DFT results

| formula | space group | system | functional | remark | result | measured |
|---|---|---|---|---|---|---|
| ScMnPt2 | I4/mmm | (100) facet, 6.1 Å thick layer | PBEsol | - | near-Fermi-level density of states (DOS, window half-width ≈ 0.2 eV) 0.646 states/eV per atom; near-E_F spin polarization -20.27 %; maximum local spin moment 4.157 Bohr magnetons | - |
| Rh5Ni | - | (110) film, slab thickness ca. 8 Å, Miller indices {100} in the underlying cubic lattice, Co substitution at the outermost Ni positions | HSE06 | doubtful | work function 4.7 eV | - |
| Sn2PtSe6 | P-31m | - | r2SCAN+rVV10 | - | hole effective mass m_h* harmonically averaged over directions 0.375 mₑ; G_VRH 19.15 GPa; polycrystalline Young's modulus (Hill) 48.14 GPa; single-crystal elastic constant C11 123.8 GPa; single-crystal elastic constant C12 29.58 GPa; single-crystal elastic constant C13 13.28 GPa | - |
| Ge2C | I-4m2 | (100) facet, 3.5 Å thick layer | r²SCAN | - | average nearest-neighbor distance 2.024 Å; slab thickness d between the centres of the outermost atoms 3.289 Å; minimum interatomic distance 1.859 Å | - |
| CoPt8 | I4/mmm | - | HSE06 | - | near-Fermi-level density of states (DOS, window half-width ≈ 0.2 eV) 0.604 states/eV per atom; near-E_F spin polarization 1.90 %; maximum local spin moment 2.501 Bohr magnetons | - |
| Li4Ga4S4Te3Se | P1 | - | r2SCAN+SOC | doubtful: it includes the strain energy of another functional's geometry | ΔE_mix vs. Cc LiGaSTe and Cc LiGaSSe 5.080 meV/atom | - |
| AgAlSe2 | P42/m | (101) surface, 17.2 Å film | HSE06 | - | calculated energy band gap 3.5 eV | bulk AgAlSe2 (I-42d): band gap = 2.7 eV (powder, diffuse reflectance) |
| La2FeSnO6 | R-3 | (11-20) surface, 8.7 Å film | r²SCAN | not the ground state; doubtful: the cell's symmetry or starting geometry may have kept it from a lower structure | work function 4.6 eV | - |